Calculated properties

Pt2Al3 (P-3m1) by DFT-PBE -> cell volume per atom 16 Å³ per atom
Ca$_{5}$(BO$_{3}$)$_{3}$F (No. 8) by r2SCAN+D4 -> cell volume per atom 12 Å³ per atom [measured: volume 12.59 Å³/atom (diffraction)]